Crystal & Space group & System & Functional & Calculated E$_{g}$ (direct) [eV] & observed \\
\hline
ordered Ga$_{0.5}$Al$_{0.5}$Te & P$\bar{6}$m2 & - & DD-RSH-CAM & 2.105 & - \\
LaBr$_{2}$I & R$\bar{3}$m & - & DD-RSH-CAM & 4.074 & - \\
ordered Cd$_{0.8}$Zn$_{0.2}$S$_{0.8}$Se$_{0.2}$ & R3m & +3.6% equibiaxial strain in (0001) & HSE06 hybrid DFT & 1.887 & - \\
Ga$_{2}$MgSiN$_{4}$ & I$\bar{4}$2m & +3% equibiaxial strain in (001) & DFT-LDA & 2.838 & - \\
Ga3Al4N7 & R3m & - & r2SCAN meta-GGA & 3.150 & - \\
InCdYO$_{4}$ & R3m & - & DFT (PBEsol) & 1.031 & - \\
Mg$_{3}$STe$_{2}$ & P$\bar{3}$m1 & - & DD-r2SCANH & 2.589 & - \\
In$_{2}$Ba$_{2}$O$_{5}$ & P4/mmm & with the lattice vectors of Ba$_{2}$Sc$_{2}$O$_{5}$ & DFT (PBEsol) & 1.104 & In2Ba2O5 (Ima2): optical gap = 2.94 eV (at an unstated temperature, by diffuse reflectance spectroscopy, on a polycrystal) \\